SnGe (P6₃mc), -1.2% equibiaxial strain in (112̄0) / PBE / lowest optical phonon at the zone centre (negative if imaginary) 34.95 cm⁻¹
KSrCO3F (P-6m2), +4.5% uniaxial strain along [0001], other dimensions held / r2SCAN / lowest optical phonon at the zone centre (negative if imaginary) 69.73 cm⁻¹ / mean electronic relative permittivity 2.209 / long-wavelength refractive index (mean over directions) 1.486 / birefringence (extraordinary less ordinary index) -0.109; vs lab value: unstrained KSrCO3F (P-6m2): size of the birefringence = 0.1049 (at 1064 nm, refractive indices measured at five wavelengths)
CdBeSSe (Pmm2) / PBEsol / lowest optical phonon at the zone centre (negative if imaginary) 82.96 cm⁻¹ / mean electronic relative permittivity 6.516 / long-wavelength refractive index (mean over directions) 2.553
zinc-blende AlP (F4̄3m), [001] axis strained by +1.5%, remaining dimensions unchanged / LDA / lowest optical phonon at the zone centre (negative if imaginary) 430.9 cm⁻¹ / mean electronic relative permittivity 8.350 / long-wavelength refractive index (mean over directions) 2.890 / birefringence (extraordinary less ordinary index) 0.014; vs lab value: unstrained AlP (F-43m): electronic permittivity = 7.54, refractive index = 3.027
MoSSe (P3̄m1), -4.5% equibiaxial strain in (0001) / PBE+D3(BJ) / lowest optical phonon at the zone centre (negative if imaginary) 35.15 cm⁻¹
LiCuS (P63/mmc), +2% biaxial strain in the (0001) plane / PBE / lowest optical phonon at the zone centre (negative if imaginary) 43.14 cm⁻¹
CsCl-type CoSi (Pm3̄m), (111) plane strained biaxially by +3.6%, remaining dimensions unchanged / PBE / lowest optical phonon at the zone centre (negative if imaginary) 185.0 cm⁻¹
ScTaO₄ (Pbcn) / MACE-MPA-0 (machine-learned potential) / lowest optical phonon at the zone centre (negative if imaginary) 78.34 cm⁻¹
marcasite-type RuP2 (Pnnm) / PBE / lowest optical phonon at the zone centre (negative if imaginary) 189.3 cm⁻¹
CdHgI₄ (P4̄m2), (001) plane strained biaxially by -2.25%, remaining dimensions unchanged / PBE+D3 / lowest optical phonon at the zone centre (negative if imaginary) 15.36 cm⁻¹
Li2HfO3 (C2/c) / PBEsol / lowest optical phonon at the zone centre (negative if imaginary) 95.91 cm⁻¹ / mean electronic relative permittivity 3.994 / long-wavelength refractive index (mean over directions) 1.998
BiSb (R3m), +1.5% strain applied along the [0001] axis / LDA / lowest optical phonon at the zone centre (negative if imaginary) 89.26 cm⁻¹
ZrS₂, two-dimensional (2D) nanosheet, -0.75% in-plane biaxial strain / LDA / lowest optical phonon at the zone centre (negative if imaginary) 161.8 cm⁻¹
CdZnO₂ (P3m1), +1% equibiaxial strain in (0001) / MACE-MPA-0 (machine-learned potential) / lowest optical phonon at the zone centre (negative if imaginary) 69.80 cm⁻¹
TaMo₂N₃ (P6̄m2) / PET-OMat-S (machine-learned potential) / lowest optical phonon at the zone centre (negative if imaginary) 119.2 cm⁻¹
Ge₂Si (I4̄m2) / GFN1-xTB (tight binding) / lowest optical phonon at the zone centre (negative if imaginary) 69.32 cm⁻¹
Sr₂HfTiO₆ (I4/m) / PBEsol / lowest optical phonon at the zone centre (negative if imaginary) -28.45 cm⁻¹
tetragonal zircon BiVO₄, -2.4% strain applied along the [110] axis / PBE / lowest optical phonon at the zone centre (negative if imaginary) 63.03 cm⁻¹ / mean electronic relative permittivity 5.698 / long-wavelength refractive index (mean over directions) 2.387; vs lab value: unstrained BiVO4 (phase not stated): refractive index = 2.45 (single crystal, at 670 nm, mean refractive index)
CdHgZnS₃ (P3m1) / PBEsol / lowest optical phonon at the zone centre (negative if imaginary) 27.49 cm⁻¹
W2Se3S, sheet / GFN1-xTB (tight binding) / lowest optical phonon at the zone centre (negative if imaginary) 90.92 cm⁻¹
SnGe₂Si₃N₈ (Pm) / PBE / lowest optical phonon at the zone centre (negative if imaginary) 88.16 cm⁻¹ / mean electronic relative permittivity 4.987 / long-wavelength refractive index (mean over directions) 2.233
LaPtBi (F4̄3m), cell parameters taken from LuPtBi / LDA / lowest optical phonon at the zone centre (negative if imaginary) 128.8 cm⁻¹
Hg₄ZnSe₅ (I4̄m2) / Stillinger-Weber (force field) / lowest optical phonon at the zone centre (negative if imaginary) 34.48 cm⁻¹
TaS2, sheet / PET-OMat-S (machine-learned potential) / lowest optical phonon at the zone centre (negative if imaginary) 227.2 cm⁻¹
MgLi3 (P63/mmc) / PBE / lowest optical phonon at the zone centre (negative if imaginary) 65.79 cm⁻¹
chalcopyrite AgAlSe₂, (100) plane strained biaxially by -4.5%, remaining dimensions unchanged / PBE / lowest optical phonon at the zone centre (negative if imaginary) -26.12 cm⁻¹
AuPdSnBi (P3m1) / MACE-MPA-0 (machine-learned potential) / lowest optical phonon at the zone centre (negative if imaginary) 63.97 cm⁻¹
rutile TiO2 (P42/mnm), +1.5% biaxial strain in the (001) plane, other dimensions held / r2SCAN / lowest optical phonon at the zone centre (negative if imaginary) -95.69 cm⁻¹
Sn2BiNbO6 (P4/mmm) / MACE-MPA-0 (machine-learned potential) / lowest optical phonon at the zone centre (negative if imaginary) -220.9 cm⁻¹
SnGeS₂ (Pmn2₁) / LDA / lowest optical phonon at the zone centre (negative if imaginary) 52.57 cm⁻¹
TaRuRhCo (Pmmm) / PBEsol / lowest optical phonon at the zone centre (negative if imaginary) 137.2 cm⁻¹
AuCu3-type ThSn3 (Pm-3m), -3% biaxial strain in the (001) plane / PET-MAD-S 1.6 (machine-learned potential) / lowest optical phonon at the zone centre (negative if imaginary) 53.48 cm⁻¹